DFT results

* InPd₃Ag₃Sb (space group Imm2, No. 44), +1.2% biaxial strain in the (010) plane: r²SCAN electronic density of states near the Fermi level (within about 0.2 eV) 0.353 states/eV per atom, strain energy Es 2.568 meV per atom, average of the two in-plane principal stresses (tension taken as positive) 1.925 GPa
* W₃NbS₇Se (space group P3m1, No. 156), +1.5% biaxial strain in the (0001) plane: GFN1-xTB (tight binding) electronic density of states near the Fermi level (within about 0.4 eV) 0.307 states/eV per atom
* Ru6Cd5P (space group Immm): PBEsol electronic density of states near the Fermi level (within about 0.4 eV) 1.067 states/eV per atom, spin polarisation near the Fermi level -0.48 %, G_VRH 56.37 GPa, polycrystalline Young's modulus (Hill) 149.9 GPa, maximum site-projected spin moment 0.236 μ_B, ν_VRH 0.330
* PdTiGe (space group P6̄2m, No. 189), +1% uniaxial strain along [1-100]: r²SCAN average volume per atom 15.6 Å3/atom; vs observed: unstrained PdTiGe (P-62m): volume = 15.52 Å³/atom (293 K, diffraction)
* PtVTiTe₆ (space group Cm, No. 8): rev-vdW-DF2 average volume per atom 26.4 Å3/atom
* NpH2 (space group Fm-3m), +2.4% biaxial strain in the (001) plane, other dimensions held: HSE06 (remark: not the ground state) theoretical band gap 0.00 eV
* NbW₂ (space group Cmcm, No. 63): PBEsol+DMFT theoretical band gap 0.00 eV
* CuO (space group Cmce), on the lattice of SnO: LDA (remark: doubtful: it relaxed to a cell whose proportions differ from the given one's by over 8%) net spin moment 0.00 Bohr magnetons per atom